| formula | space group | case | theory | remark | result | observed |
|---|---|---|---|---|---|---|
| ZnGa2Se4 | P-42m | - | DFT (PBEsol) | - | average volume per atom 23.4 Å3/atom | - |
| AuSiAs | R3m, rhombohedral | - | r2SCAN+SOC | - | average volume per atom 22.6 Å3/atom | - |
| Zn2Hg2SeTe3 | P3m1, trigonal | (10-10) in-plane biaxial strain of -0.8% | Stillinger-Weber (force field) | - | average volume per atom 29.3 Å3/atom | - |
| VSi2 | Cmcm, orthorhombic | - | HSE06 hybrid DFT | - | average volume per atom 12.8 Å3/atom | VSi2 (P6422): volume = 12.82 Å³/atom (diffraction) |
| In2AlP3 | P-3m1, trigonal | ε_biax = -3% in the (0001) plane, all other strains zero | vdW-DF3-opt2 | - | D(E) averaged from about 0.2 eV below to about 0.2 eV above EF 0.472 states/eV per atom; strain energy Es 22.62 meV/atom; avg. in-plane stress (+ = tension) -6.624 GPa | - |
| KNaSn2Cl6 | R3 | - | DFT (PBEsol) | - | reciprocal of the direction-averaged inverse hole effective mass 0.650 m_e; Hill shear modulus 2.96 GPa; E_Hill 8.27 GPa; C11 18.57 GPa; C12 14.09 GPa | - |
| Pd4Cu | Fmmm, orthorhombic | - | r2SCAN meta-GGA | - | a 3.866 Å; b-axis lattice constant 3.868 Å; unit-cell edge length c 19.07 Å; ρ 11.39 g/cc; mean nearest-neighbour (NN) spacing 2.661 Å; average distance from Cu to its 12 nearest neighbors 2.654 Å | - |
| ScInZnSe3 | Cmcm | - | DFT (PBEsol) | doubtful: two programs disagree under PBEsol | isotropic Poisson ratio (VRH) 0.299 | - |